Computed values

| Crystal | Space group | System | observed | Theory | Mean atomic volume [Å³ per atom] |
|---|---|---|---|---|---|
| ordered Mg1.5Zn0.5Hf2Co3 | Pm | - | - | r2SCAN | 15.6 |
| Li2Y2SiS6 | Cc | - | - | SevenNet-0 (machine-learned potential) | 22.5 |
| ZnAl2B6 | P6/mmm | P6/mmm ordered phase, 42% dissimilar pairs | - | PBEsol | 8.6 |
| Ce4CuPt3In2 | Amm2 | - | - | HSE06 | 22.3 |
| CePtSi | I41md | at p = 1.5 GPa | - | HSE06 | 20.0 |
| SnSc6Te10 | R-3m | - | - | r2SCAN+D3(BJ) | 30.1 |
| CoAg8 | I4/mmm | - | - | BEEF-vdW | 17.9 |
| VMo2PtS8 | P2/m | - | - | rev-vdW-DF2 | 17.9 |
| HfPdAu | I4mm | - | - | r2SCAN+rVV10 | 17.3 |
| Zn3CuO | Pm-3m | - | - | PBEsol | 13.4 |
| ordered Cs2Rb0.5K0.5Bi | P-62m | - | - | HSE06 | 55.4 |
| C4Br2F6Te | C2/c | - | - | PET-MAD-S 1.6+D3(BJ) (machine-learned potential) | 18.4 |
| SnSTe | P2/m | - | - | SCAN+rVV10 | 28.2 |
| C8H6N2O2S4 | P-1 | at p = 6 GPa | C8H6N2O2S4 (P-1) at ambient pressure: volume = 12.81 Å³/atom (298 K, diffraction) | rVV10 | 10.0 |
| Ba2SeH2 | I4/mmm | +0.8% uniaxial strain along [100] | - | PET-MAD-S 1.6 (machine-learned potential) | 24.3 |
| LaTlS2 | R-3m | P2/m ordered phase, 50% dissimilar pairs | - | r2SCAN | 29.4 |
| Eu2MgZnAl6 | C222 | - | - | HSE06 | 22.0 |
| Ag6SbPS6 | R3 | - | - | PET-OMAD-S (machine-learned potential) | 20.7 |
| C6H5NO2 | P-1 | - | volume = 9.91 Å³/atom (295 K, diffraction) | HSE06+D3 | 9.6 |
| ordered Cs0.5Rb0.5KPtTe2 | C2 | - | - | HSE06 | 35.4 |
| TlNO2 | P3121 | ε_biax = -2.4% in the (0001) plane | - | MACE-MPA-0 (machine-learned potential) | 17.5 |
| ordered Ba0.5Ca0.5Te | P4/mmm | - | - | vdW-DF-C09 | 37.3 |
| ZrAgGe2 | P4/nmm | - | - | PBEsol | 17.5 |
| ordered Cs0.5Rb0.5VN2 | F-43m | - | - | MS-PBEl | 18.3 |